Relaxed structures from a DFT study of Ni on Zr's site in Pb2ZrTiO6 (R3m)

They can include metastable forms and reference structures, such as a clean host or a free molecule. Learned potentials proposed many of the starting structures, and made any amorphous part.

A periodic cell (NiO36Pb12Ti6Zr5, charge -3, atomic moments summing to 1 μB), relaxed in r2SCAN with forces of up to 0.18 eV/Å left:
60
Lattice="5.7339 -6.621 -4.7477 -2.867 8.2762 -4.7477 5.7339 6.621 4.7477" pbc="T T T"
O 3.988 2.613 -7.572
Ti 2.866 1.669 -6.221
O 5.721 -1.607 -5.36
O 4.312 0.877 -5.294
O 7.104 5.663 -5.312
O 1.383 5.766 -5.28
O 4.301 5.762 -5.272
O 2.832 3.308 -5.242
Pb 5.748 3.322 -4.854
Zr 5.759 -0.005 -3.871
Zr 2.888 5.007 -3.873
Zr 8.596 5.056 -3.908
O 4.197 -0.878 -2.892
O 1.297 4.144 -2.892
O 1.821 9.229 -2.855
O 7.229 -0.887 -2.83
O 5.761 1.717 -2.833
O 7.194 4.015 -2.836
O 4.388 4.146 -2.811
O 2.701 6.724 -2.834
O 8.676 6.73 -2.837
O 4.348 8.919 -2.839
O 7.155 8.988 -2.789
Ni 0.068 9.721 -2.824
Pb 5.974 -3.38 -2.51
Pb 8.49 1.797 -2.482
Pb 5.764 6.853 -2.482
Pb 0.1 6.591 -2.436
Pb 2.893 1.617 -2.256
Ti -0.068 3.346 -1.57
Ti 2.906 -1.734 -1.538
Ti 8.588 -1.616 -1.509
Ti 5.748 3.379 -1.536
Ti 2.896 8.271 -1.491
O 2.847 -0.072 -0.607
O 8.632 -0.012 -0.579
O 7.153 2.432 -0.555
O 1.33 2.514 -0.65
O 4.364 2.52 -0.604
O 10.004 2.528 -0.571
O 4.341 7.409 -0.589
O 4.288 12.397 -0.583
O 5.817 4.936 -0.518
O 7.155 7.414 -0.55
O 1.405 7.532 -0.542
O 2.955 9.905 -0.52
Pb 0.425 0.24 -0.09
Pb 5.442 0.247 -0.1
Pb 5.753 9.934 -0.064
Pb 2.861 4.451 -0.038
Pb 8.538 5.014 -0.028
Zr 8.627 1.617 0.837
Zr 5.669 6.591 0.881
O 8.517 3.396 1.839
O 5.67 8.369 1.849
O 4.361 10.708 1.836
O 2.652 3.382 1.935
O 4.24 5.58 1.892
O 7.226 5.754 1.863
Pb 5.694 3.295 2.279

A periodic cell (NiO78Pb26Ti13Zr12, charge -2, atomic moments summing to 2 μB), relaxed in r2SCAN:
130
Lattice="11.4679 -3.3105 4.7477 8.6009 1.6552 -9.4954 2.867 8.2762 9.4954" pbc="T T T"
O 9.961 2.436 -7.623
Ti 8.635 1.658 -6.245
O 7.177 0.819 -5.334
O 10.042 0.817 -5.317
O 15.782 0.85 -5.311
O 12.898 0.853 -5.317
O 8.626 3.309 -5.332
Pb 11.496 3.29 -4.767
Zr 11.489 -0.016 -3.863
Zr 17.222 -0.001 -3.899
Zr 8.602 4.939 -3.859
O 13.02 -0.871 -2.87
O 15.713 -0.894 -2.882
O 18.721 -0.902 -2.883
O 11.478 1.743 -2.871
O 17.195 1.75 -2.867
O 5.719 1.751 -2.874
O 7.079 4.072 -2.861
O 10.129 4.065 -2.868
O 12.834 4.068 -2.883
Pb 14.362 1.662 -2.426
Pb 11.422 6.68 -2.435
Pb 8.611 1.647 -2.325
Ti 14.33 -1.649 -1.492
Ti 5.743 3.33 -1.5
Ti 11.482 3.317 -1.498
Ti 17.212 3.3 -1.499
O 2.835 0.006 -0.575
O 14.383 0.003 -0.573
O 4.288 2.471 -0.585
O 12.921 2.472 -0.578
O 15.779 2.476 -0.566
O 18.65 2.487 -0.569
O 11.473 4.961 -0.565
O 17.199 4.969 -0.583
O 12.913 7.445 -0.574
O 10.07 7.464 -0.576
O 8.609 -0.028 -0.541
O 7.138 2.488 -0.54
O 10.073 2.481 -0.542
Pb 17.155 0.001 -0.029
Pb 5.906 0.101 -0.015
Pb 11.313 0.106 -0.014
Pb 8.621 4.814 -0.008
Pb 14.382 5 -0.016
Ni 8.602 1.661 0.766
Zr 2.906 1.654 0.887
Zr 14.312 1.671 0.895
Zr 11.473 6.596 0.883
O 11.455 -1.546 1.885
O 4.417 0.802 1.881
O 7.118 0.79 1.886
O 10.09 0.793 1.868
O 12.795 0.796 1.879
O 15.833 0.754 1.863
O 2.837 3.422 1.868
O 8.618 3.377 1.866
O 14.393 3.426 1.879
O 20.118 3.377 1.866
O 7.246 5.699 1.884
O 9.948 5.737 1.875
O 18.712 5.671 1.868
O 13.035 5.784 1.878
O 15.726 5.766 1.851
O 11.478 8.367 1.864
Pb 8.633 -1.226 2.198
Pb 6.112 3.126 2.198
Pb 11.093 3.097 2.188
Pb 14.4 -1.672 2.316
Pb 17.206 3.42 2.312
Pb 14.385 8.215 2.313
Pb 8.639 8.366 2.292
Ti 5.743 0.006 3.249
Ti 11.503 -0.006 3.256
Ti 14.299 4.936 3.251
Ti 8.607 4.991 3.252
Ti 20.084 5.008 3.26
O 10.03 -0.801 4.176
O 12.904 -0.818 4.189
O 17.173 1.65 4.188
O 5.763 1.659 4.184
O 11.452 1.66 4.174
O 7.199 4.105 4.179
O 10.037 4.13 4.165
O 18.639 4.137 4.174
O 4.285 4.168 4.226
O 15.807 4.164 4.162
O 8.603 6.614 4.193
O 14.364 6.64 4.163
O 20.069 6.581 4.227
O 12.964 4.169 4.256
Pb 8.597 1.659 4.728
Pb 14.339 1.673 4.731
Pb 5.71 6.64 4.725
Pb 11.491 6.628 4.724
Pb 17.235 6.579 4.719
Zr 5.731 3.324 5.606
Zr 11.47 3.318 5.598
Zr 17.231 3.292 5.623
Zr 8.616 8.276 5.62
O 7.251 2.437 6.627
O 9.944 2.442 6.619
O 12.955 2.43 6.62
O 15.639 2.499 6.611
O 5.791 5.074 6.614
O 11.452 5.072 6.609
O 17.218 5.058 6.613
O 4.368 7.371 6.609
O 7.061 7.448 6.617
O 10.136 7.423 6.625
O 12.825 7.398 6.622
Pb 11.527 0.032 7.066
Pb 8.591 4.925 7.065
Pb 14.361 4.881 7.058
Ti 14.387 1.623 7.999
Ti 5.75 6.621 8.005
Ti 11.482 6.614 7.992
O 12.901 0.822 8.919
O 14.322 3.312 8.915
O 7.167 5.778 8.921
O 10.036 5.796 8.913
O 12.91 5.786 8.923
O 15.805 5.752 8.928
O 18.663 5.81 8.913
Pb 11.512 3.259 9.476
Pb 2.897 8.255 9.469
Zr 8.657 4.999 10.372
Zr 14.323 4.995 10.377
O 12.843 4.041 11.364
O 8.61 6.731 11.384

A periodic cell (NiO78Pb26Ti13Zr12), relaxed in r2SCAN:
130
Lattice="11.4679 -3.3105 4.7477 8.6009 1.6552 -9.4954 2.867 8.2762 9.4954" pbc="T T T"
O 9.97 2.435 -7.609
Ti 8.622 1.677 -6.245
O 7.171 0.822 -5.338
O 10.023 0.803 -5.314
O 8.622 3.307 -5.322
O 12.914 0.838 -5.243
Pb 11.415 3.314 -4.77
Zr 11.481 -0.034 -3.851
Zr 17.224 0.042 -3.944
Zr 8.572 4.962 -3.864
O 15.726 -0.889 -2.895
O 18.696 -0.933 -2.895
O 11.423 1.742 -2.869
O 5.699 1.762 -2.87
O 17.165 1.751 -2.856
O 7.058 4.087 -2.856
O 10.117 4.086 -2.883
O 12.823 4.051 -2.867
O 13.003 -0.893 -2.846
Pb 8.62 1.613 -2.452
Pb 11.4 6.663 -2.452
Pb 14.412 1.659 -2.421
Ti 14.305 -1.638 -1.481
Ti 5.724 3.339 -1.517
Ti 11.495 3.299 -1.529
Ti 17.198 3.321 -1.505
O 2.817 -0.002 -0.555
O 14.38 0.009 -0.554
O 8.597 0.078 -0.567
O 4.328 2.427 -0.568
O 7.22 2.462 -0.567
O 9.981 2.457 -0.569
O 12.879 2.458 -0.562
O 18.635 2.492 -0.57
O 11.441 4.941 -0.572
O 17.189 4.984 -0.57
O 12.904 7.424 -0.572
O 10.058 7.472 -0.565
O 15.759 2.48 -0.547
Pb 5.92 0.089 -0.097
Pb 11.311 0.081 -0.089
Pb 8.602 4.78 -0.1
Pb 17.134 0.035 -0.048
Pb 14.378 4.99 -0.013
Pb 11.509 9.872 -0.02
Ni 8.605 1.661 0.602
Zr 2.939 1.628 0.927
Zr 14.286 1.662 0.915
Zr 11.407 6.554 0.871
O 7.291 0.904 1.648
O 9.922 0.896 1.641
O 8.609 3.183 1.646
O 5.845 -1.481 1.882
O 11.404 -1.487 1.878
O 4.504 0.816 1.892
O 12.709 0.834 1.876
O 15.812 0.757 1.912
O 2.872 3.414 1.885
O 14.358 3.432 1.885
O 20.104 3.393 1.872
O 7.258 5.612 1.875
O 9.925 5.636 1.875
O 18.682 5.673 1.877
O 13.026 5.831 1.882
O 15.72 5.78 1.875
O 11.529 8.337 1.86
Pb 8.61 -1.226 2.155
Pb 6.102 3.09 2.158
Pb 11.1 3.091 2.158
Pb 8.586 8.534 2.247
Pb 14.49 -1.763 2.301
Pb 17.212 3.452 2.309
Pb 14.157 8.095 2.259
Ti 5.633 -0.062 3.297
Ti 11.593 -0.055 3.297
Ti 14.295 4.912 3.269
Ti 20.073 5.019 3.258
Ti 8.588 5.076 3.29
O 7.209 -0.752 4.142
O 10.031 -0.771 4.143
O 11.404 1.655 4.142
O 7.209 4.066 4.146
O 9.994 4.094 4.137
O 12.928 -0.801 4.244
O 17.18 1.622 4.219
O 5.798 1.651 4.153
O 18.617 4.141 4.184
O 15.788 4.157 4.186
O 8.581 6.603 4.246
O 14.31 6.633 4.183
O 20.038 6.576 4.241
O 4.255 4.19 4.27
O 12.939 4.167 4.255
Pb 8.579 1.675 4.671
Pb 17.241 6.537 4.722
Pb 5.661 6.64 4.739
Pb 11.503 6.65 4.712
Pb 14.352 1.67 4.755
Zr 5.724 3.302 5.577
Zr 11.44 3.315 5.574
Zr 17.253 3.267 5.64
Zr 8.613 8.294 5.611
O 9.938 2.438 6.627
O 12.926 2.408 6.598
O 7.24 2.452 6.639
O 15.625 2.529 6.63
O 17.237 5.043 6.624
O 5.813 5.069 6.601
O 11.452 5.079 6.636
O 4.333 7.371 6.621
O 10.125 7.446 6.634
O 12.791 7.423 6.626
O 7.029 7.51 6.624
Pb 14.376 4.844 7.05
Pb 11.509 0.085 7.053
Pb 8.519 4.902 7.064
Ti 14.373 1.621 8.01
Ti 5.724 6.607 8.014
Ti 11.464 6.572 7.958
O 12.885 0.821 8.912
O 14.288 3.331 8.921
O 7.158 5.788 8.928
O 10.034 5.833 8.932
O 12.897 5.84 8.939
O 18.673 5.841 8.907
O 15.808 5.751 8.951
Pb 11.485 3.278 9.472
Zr 8.633 5.029 10.392
Zr 14.297 5.015 10.391
O 12.814 4.072 11.377

A periodic cell (NiO78Pb26Ti13Zr12, charge +2), relaxed in r2SCAN:
130
Lattice="11.4679 -3.3105 4.7477 8.6009 1.6552 -9.4954 2.867 8.2762 9.4954" pbc="T T T"
O 9.934 2.492 -7.605
Ti 8.621 1.669 -6.25
O 7.2 0.764 -5.333
O 10.031 0.838 -5.299
O 12.95 0.754 -5.267
O 8.543 3.307 -5.325
Pb 11.4 3.328 -4.786
Zr 11.485 -0.029 -3.867
Zr 17.211 0.023 -3.919
Zr 8.576 4.973 -3.873
O 18.653 -1.002 -2.885
O 15.684 -0.832 -2.862
O 11.517 1.731 -2.866
O 5.759 1.766 -2.876
O 17.261 1.756 -2.86
O 10.055 4.004 -2.878
O 12.758 4.136 -2.898
O 7.009 4.165 -2.875
O 12.96 -0.961 -2.848
Pb 8.62 1.641 -2.479
Pb 11.39 6.712 -2.46
Pb 14.379 1.708 -2.445
Ti 14.318 -1.619 -1.48
Ti 5.721 3.335 -1.519
Ti 11.502 3.321 -1.546
Ti 17.223 3.326 -1.508
O 8.547 0.097 -0.56
O 4.389 2.388 -0.551
O 10.067 2.364 -0.566
O 7.295 2.543 -0.576
O 12.96 2.565 -0.618
O 18.686 2.566 -0.583
O 11.363 4.945 -0.584
O 17.127 4.983 -0.554
O 12.921 7.416 -0.561
O 10.078 7.524 -0.554
O 2.797 -0.001 -0.548
O 14.257 0.003 -0.507
O 15.804 2.419 -0.544
Pb 11.296 0.086 -0.2
Pb 8.633 4.829 -0.161
Pb 5.931 0.113 -0.124
Pb 14.4 5.017 -0.052
Pb 17.142 0.032 -0.05
Pb 11.499 9.796 -0.034
Ni 8.621 1.664 0.577
Zr 2.93 1.606 0.912
Zr 14.315 1.716 0.87
Zr 11.409 6.523 0.875
O 9.886 0.853 1.639
O 7.274 0.977 1.629
O 8.842 3.179 1.61
O 11.598 -1.396 1.82
O 14.501 3.466 1.844
O 5.937 -1.467 1.871
O 15.738 0.721 1.932
O 4.499 0.804 1.904
O 12.501 1.263 1.875
O 2.957 3.406 1.867
O 20.19 3.404 1.867
O 7.238 5.545 1.871
O 9.894 5.666 1.858
O 18.69 5.666 1.869
O 13.008 5.766 1.866
O 15.693 5.876 1.905
O 11.571 8.318 1.873
Pb 8.49 -1.26 2.144
Pb 5.899 3.095 2.22
Pb 14.158 8.042 2.248
Pb 8.598 8.52 2.231
Pb 14.506 -1.818 2.272
Pb 17.197 3.411 2.295
Pb 10.903 2.767 2.365
Ti 8.541 5.08 3.236
Ti 11.555 -0.169 3.31
Ti 5.626 -0.067 3.292
Ti 14.281 4.881 3.25
Ti 20.062 5.024 3.261
O 10.081 4.031 3.983
O 7.252 -0.71 4.132
O 10.109 -0.928 4.153
O 12.989 -0.745 4.211
O 5.749 1.638 4.168
O 11.262 1.58 4.186
O 17.126 1.632 4.198
O 7.271 4.003 4.157
O 12.928 4.01 4.161
O 18.647 4.085 4.177
O 4.336 4.203 4.183
O 15.799 4.189 4.193
O 14.204 6.593 4.193
O 8.563 6.558 4.253
O 19.956 6.569 4.263
Pb 8.471 1.659 4.714
Pb 14.389 1.655 4.726
Pb 17.231 6.52 4.711
Pb 5.655 6.686 4.723
Pb 11.532 6.701 4.664
Zr 5.709 3.34 5.595
Zr 11.466 3.307 5.617
Zr 17.25 3.269 5.624
Zr 8.632 8.285 5.604
O 12.893 2.334 6.611
O 7.164 2.367 6.65
O 9.864 2.562 6.622
O 15.611 2.56 6.616
O 17.283 5.03 6.62
O 5.825 5.088 6.608
O 11.494 5.083 6.612
O 4.329 7.39 6.625
O 10.108 7.411 6.646
O 7.023 7.538 6.623
O 12.774 7.477 6.636
Pb 11.531 0.02 7.047
Pb 14.451 4.89 7.041
Pb 8.579 4.926 7.068
Ti 11.47 6.579 7.935
Ti 14.375 1.632 8.001
Ti 5.731 6.602 8.015
O 12.955 0.741 8.917
O 14.27 3.322 8.944
O 15.828 5.696 8.923
O 7.18 5.821 8.932
O 10.072 5.783 8.919
O 12.928 5.911 8.94
O 18.686 5.867 8.916
Pb 11.488 3.307 9.477
Zr 8.628 5.02 10.387
Zr 14.303 5.034 10.375
O 12.818 4.156 11.401

A periodic cell (NiO78Pb26Ti13Zr12, charge +4), relaxed in r2SCAN:
130
Lattice="11.4679 -3.3105 4.7477 8.6009 1.6552 -9.4954 2.867 8.2762 9.4954" pbc="T T T"
O 10.06 2.313 -7.595
Ti 8.636 1.671 -6.259
O 9.99 0.694 -5.329
O 7.107 0.96 -5.347
O 8.79 3.301 -5.302
O 12.939 0.939 -5.215
Pb 11.368 3.321 -4.8
Zr 11.488 -0.027 -3.862
Zr 17.244 0.031 -3.904
Zr 8.577 4.977 -3.854
O 15.779 -0.954 -2.918
O 18.804 -0.709 -2.866
O 11.271 1.735 -2.856
O 16.959 1.784 -2.889
O 7.143 3.955 -2.856
O 13.05 -0.779 -2.819
O 5.569 1.765 -2.848
O 12.893 3.954 -2.808
O 10.176 4.211 -2.849
Pb 8.646 1.684 -2.461
Pb 11.399 6.707 -2.463
Pb 14.421 1.652 -2.433
Ti 14.288 -1.625 -1.462
Ti 5.731 3.326 -1.505
Ti 11.541 3.348 -1.541
Ti 17.205 3.331 -1.481
O 14.511 0.023 -0.554
O 8.786 0.062 -0.58
O 7.167 2.308 -0.573
O 18.551 2.347 -0.573
O 9.858 2.565 -0.557
O 9.996 7.325 -0.579
O 3.006 -0.004 -0.533
O 12.773 2.321 -0.529
O 4.29 2.573 -0.527
O 15.686 2.607 -0.53
O 11.563 4.905 -0.508
O 12.849 7.548 -0.548
Pb 5.873 0.02 -0.17
Pb 11.357 0.142 -0.198
Pb 17.172 0.043 -0.065
Pb 8.588 4.779 -0.107
Pb 11.493 9.856 -0.051
Pb 14.409 5.006 -0.001
Ni 8.602 1.659 0.57
Zr 2.935 1.625 0.916
Zr 14.305 1.67 0.908
Zr 11.409 6.578 0.867
O 7.416 0.655 1.598
O 9.961 1.005 1.636
O 8.456 3.166 1.628
O 5.606 -1.453 1.849
O 12.775 0.592 1.836
O 10.882 -1.508 1.877
O 15.886 0.891 1.94
O 4.575 0.988 1.941
O 2.689 3.411 1.882
O 14.204 3.421 1.911
O 19.881 3.405 1.881
O 10.002 5.525 1.9
O 7.323 5.703 1.897
O 15.791 5.675 1.886
O 13.073 5.938 1.902
O 18.835 5.913 1.908
O 11.33 8.367 1.854
Pb 11.112 3.228 2.152
Pb 5.975 3.251 2.239
Pb 14.237 8.108 2.249
Pb 14.521 -1.77 2.278
Pb 8.827 -0.858 2.329
Pb 17.233 3.395 2.322
Pb 8.577 8.491 2.257
Ti 5.621 -0.012 3.242
Ti 11.68 0.039 3.321
Ti 14.301 4.919 3.275
Ti 8.595 5.086 3.3
Ti 20.083 5.051 3.271
O 7.298 -0.902 3.922
O 9.945 3.973 4.14
O 12.878 -0.945 4.214
O 9.994 -0.555 4.173
O 5.982 1.629 4.188
O 17.379 1.637 4.21
O 11.654 1.665 4.178
O 4.233 4.004 4.198
O 15.722 4.031 4.216
O 7.156 4.179 4.173
O 18.567 4.31 4.21
O 8.724 6.609 4.247
O 14.486 6.632 4.186
O 12.867 4.322 4.273
O 20.311 6.589 4.274
Pb 8.546 1.788 4.749
Pb 17.194 6.538 4.702
Pb 11.537 6.642 4.683
Pb 5.689 6.698 4.737
Pb 14.417 1.68 4.75
Zr 5.704 3.336 5.611
Zr 11.47 3.327 5.609
Zr 8.635 8.309 5.609
Zr 17.252 3.295 5.652
O 10.022 2.32 6.64
O 15.758 2.325 6.64
O 13.053 2.588 6.64
O 5.617 5.109 6.591
O 11.276 5.092 6.627
O 12.893 7.261 6.62
O 7.12 7.395 6.631
O 10.211 7.588 6.641
O 7.316 2.629 6.664
O 17.106 5.05 6.658
O 4.403 7.59 6.662
Pb 14.341 4.906 7.024
Pb 11.53 0.047 7.053
Pb 8.559 4.949 7.077
Ti 14.373 1.633 8.008
Ti 5.731 6.615 8.023
Ti 11.47 6.598 7.959
O 12.852 0.934 8.944
O 7.103 5.674 8.923
O 12.825 5.651 8.887
O 18.602 5.737 8.917
O 9.972 5.981 8.944
O 8.757 3.321 8.954
O 14.488 3.313 8.959
O 15.729 5.928 9.019
Pb 11.451 3.306 9.464
Zr 8.666 5.041 10.422
Zr 14.276 4.973 10.356
O 12.928 3.873 11.372

A periodic cell (NiO78Pb26Ti13Zr12, charge -4), relaxed in r2SCAN:
130
Lattice="11.4679 -3.3105 4.7477 8.6009 1.6552 -9.4954 2.867 8.2762 9.4954" pbc="T T T"
O 9.91 2.426 -7.644
Ti 8.583 1.661 -6.246
O 7.161 0.826 -5.313
O 10.044 0.826 -5.345
O 12.891 0.753 -5.312
O 15.753 0.848 -5.271
O 8.61 3.316 -5.331
Pb 11.507 3.319 -4.788
Zr 11.47 -0.01 -3.866
Zr 17.204 0.011 -3.887
Zr 8.599 4.957 -3.854
O 12.983 -0.889 -2.854
O 15.671 -0.871 -2.876
O 5.673 1.747 -2.89
O 11.513 1.753 -2.899
O 7.065 4.09 -2.884
O 10.155 4.11 -2.892
O 12.833 4.086 -2.874
O 18.701 -0.879 -2.849
O 17.179 1.733 -2.819
Pb 14.402 1.645 -2.433
Pb 11.428 6.733 -2.442
Pb 8.604 1.635 -2.264
Ti 14.314 -1.644 -1.489
Ti 17.197 3.321 -1.488
Ti 5.678 3.372 -1.547
Ti 11.537 3.368 -1.541
O 7.094 2.514 -0.655
O 10.099 2.526 -0.653
O 8.588 -0.094 -0.616
O 2.836 -0.002 -0.556
O 14.394 -0.006 -0.57
O 12.901 2.446 -0.562
O 4.294 2.459 -0.556
O 11.499 4.969 -0.555
O 10.059 7.46 -0.57
O 12.888 7.473 -0.567
O 15.777 2.459 -0.549
O 18.637 2.472 -0.547
O 17.188 4.954 -0.515
Pb 6.091 0.292 -0.113
Pb 11.107 0.302 -0.074
Pb 17.181 0.007 -0.05
Pb 8.618 4.413 -0.048
Pb 14.389 5.029 0.004
Zr 2.887 1.647 0.894
Zr 14.297 1.667 0.884
Zr 11.433 6.592 0.881
O 15.846 0.766 1.847
O 5.873 -1.5 1.89
O 11.348 -1.506 1.891
O 10.398 1.046 1.935
O 6.757 1.051 1.91
O 2.821 3.425 1.87
O 14.365 3.43 1.864
O 20.078 3.382 1.888
O 9.987 5.707 1.943
O 18.691 5.663 1.877
O 13.019 5.789 1.866
O 15.733 5.777 1.893
O 11.436 8.369 1.87
O 4.215 0.692 2.017
O 12.932 0.731 1.979
Ni 8.578 1.183 1.99
O 8.526 3.421 1.967
O 7.229 5.767 1.955
Pb 8.584 -1.373 2.232
Pb 5.985 3.268 2.241
Pb 14.335 -1.619 2.317
Pb 11.304 3.24 2.278
Pb 17.203 3.466 2.292
Pb 8.585 8.252 2.314
Pb 14.328 8.357 2.303
Ti 8.609 4.951 3.226
Ti 5.697 0.025 3.259
Ti 11.506 0.007 3.259
Ti 14.299 4.972 3.262
Ti 20.073 4.984 3.284
O 12.91 -0.881 4.18
O 10.042 -0.798 4.226
O 17.17 1.655 4.198
O 4.268 4.143 4.233
O 7.174 4.101 4.218
O 10.02 4.065 4.193
O 12.916 4.141 4.205
O 15.765 4.152 4.173
O 18.6 4.164 4.173
O 8.622 6.628 4.193
O 14.31 6.611 4.198
O 5.696 1.633 4.282
O 11.52 1.633 4.277
O 20.07 6.548 4.276
Pb 8.601 1.636 4.602
Pb 14.318 1.694 4.746
Pb 5.673 6.646 4.734
Pb 11.464 6.62 4.7
Pb 17.223 6.627 4.722
Zr 5.76 3.326 5.634
Zr 11.451 3.286 5.637
Zr 17.251 3.287 5.617
Zr 8.588 8.259 5.626
O 15.662 2.487 6.623
O 5.713 5.088 6.628
O 11.449 5.079 6.562
O 17.196 5.066 6.603
O 4.353 7.434 6.628
O 7.054 7.405 6.629
O 10.088 7.374 6.627
O 12.802 7.392 6.608
O 7.227 2.474 6.723
O 9.979 2.451 6.724
O 12.998 2.484 6.654
Pb 11.467 0.022 7.077
Pb 8.57 4.928 7.083
Pb 14.398 4.884 7.058
Ti 14.37 1.642 8.015
Ti 5.739 6.643 8.021
Ti 11.474 6.554 7.956
O 12.883 0.84 8.916
O 14.367 3.307 8.946
O 10.035 5.72 8.894
O 12.898 5.728 8.897
O 15.793 5.747 8.938
O 7.149 5.752 8.937
O 18.638 5.773 8.899
Pb 11.459 3.283 9.494
Zr 8.641 5.049 10.393
Zr 14.296 5.043 10.38
O 12.854 4.009 11.37
Pb 14.322 4.959 14.217

A periodic cell (NiO78Pb26Ti13Zr12, charge -3, atomic moments summing to 1.1 μB), relaxed in r2SCAN:
130
Lattice="11.4679 -3.3105 4.7477 8.6009 1.6552 -9.4954 2.867 8.2762 9.4954" pbc="T T T"
O 9.966 2.459 -7.619
Ti 8.578 1.641 -6.262
O 7.193 0.802 -5.306
O 10.081 0.847 -5.315
O 12.93 0.851 -5.27
O 15.813 0.879 -5.313
O 8.637 3.317 -5.31
Pb 11.42 3.237 -4.778
Zr 11.459 -0.038 -3.876
Zr 17.199 -0.02 -3.907
Zr 8.586 4.944 -3.869
O 13.005 -0.886 -2.858
O 15.698 -0.868 -2.868
O 18.737 -0.873 -2.865
O 11.486 1.731 -2.861
O 17.234 1.749 -2.865
O 5.736 1.757 -2.873
O 12.849 4.039 -2.864
O 7.077 4.086 -2.853
O 10.139 4.089 -2.867
Pb 14.311 1.658 -2.429
Pb 11.387 6.685 -2.443
Pb 8.582 1.627 -2.324
Ti 14.3 -1.644 -1.508
Ti 5.728 3.324 -1.512
Ti 11.467 3.315 -1.52
Ti 17.196 3.297 -1.515
O 2.822 0.017 -0.577
O 4.294 2.473 -0.579
O 12.916 2.462 -0.562
O 15.769 2.47 -0.572
O 17.187 4.974 -0.57
O 10.074 7.477 -0.554
O 12.909 7.453 -0.575
O 8.607 -0.022 -0.543
O 14.374 -0.007 -0.549
O 7.153 2.496 -0.549
O 10.063 2.483 -0.535
O 18.641 2.49 -0.546
O 11.496 4.963 -0.548
Pb 17.141 0.012 -0.034
Pb 5.895 0.097 -0.012
Pb 11.296 0.127 -0.026
Pb 8.595 4.77 -0.028
Pb 14.363 4.998 -0.028
Ni 8.618 1.666 0.764
Zr 2.894 1.655 0.887
Zr 14.302 1.667 0.881
Zr 11.436 6.589 0.86
O 11.494 -1.548 1.896
O 4.425 0.804 1.884
O 7.129 0.817 1.86
O 10.103 0.792 1.881
O 12.805 0.801 1.892
O 15.846 0.775 1.873
O 2.852 3.432 1.875
O 8.605 3.385 1.87
O 14.387 3.428 1.876
O 20.13 3.384 1.882
O 9.983 5.711 1.904
O 15.747 5.739 1.882
O 18.727 5.698 1.864
O 7.293 5.769 1.878
O 13.058 5.829 1.866
O 11.556 8.369 1.873
Pb 8.582 -1.221 2.199
Pb 6.099 3.053 2.189
Pb 11.112 3.124 2.214
Pb 14.329 -1.65 2.322
Pb 17.172 3.416 2.309
Pb 14.218 8.196 2.296
Pb 8.488 8.288 2.29
Ti 11.481 -0.007 3.248
Ti 14.281 4.937 3.234
Ti 8.583 4.981 3.245
Ti 20.061 5.004 3.245
Ti 5.702 -0.027 3.253
O 10.047 -0.817 4.186
O 12.924 -0.8 4.186
O 17.201 1.648 4.203
O 5.775 1.67 4.171
O 11.458 1.658 4.187
O 7.176 4.126 4.176
O 10.023 4.125 4.183
O 12.927 4.163 4.222
O 15.796 4.158 4.188
O 18.62 4.152 4.166
O 8.614 6.616 4.195
O 14.368 6.642 4.173
O 20.07 6.579 4.248
O 4.26 4.187 4.266
Pb 8.577 1.642 4.732
Pb 14.315 1.67 4.734
Pb 5.673 6.622 4.716
Pb 11.427 6.627 4.722
Pb 17.2 6.559 4.707
Zr 5.701 3.309 5.588
Zr 11.451 3.314 5.599
Zr 17.207 3.273 5.611
Zr 8.584 8.282 5.618
O 7.259 2.447 6.616
O 9.954 2.443 6.639
O 12.982 2.465 6.609
O 15.656 2.499 6.641
O 5.8 5.058 6.627
O 11.476 5.074 6.615
O 17.281 5.057 6.609
O 4.365 7.365 6.603
O 7.061 7.43 6.623
O 10.119 7.413 6.627
O 12.803 7.409 6.627
Pb 11.457 -0.021 7.073
Pb 14.304 4.846 7.053
Pb 8.519 4.922 7.068
Ti 14.363 1.61 7.999
Ti 5.729 6.625 7.995
Ti 11.458 6.607 7.989
O 12.88 0.837 8.915
O 14.306 3.321 8.918
O 15.807 5.731 8.929
O 7.16 5.786 8.938
O 10.036 5.791 8.923
O 12.908 5.792 8.926
O 18.674 5.804 8.908
Pb 11.491 3.263 9.47
Pb 2.876 8.252 9.463
Zr 8.63 4.995 10.373
Zr 14.313 5.001 10.367
O 12.849 4.045 11.374
O 8.669 6.738 11.392
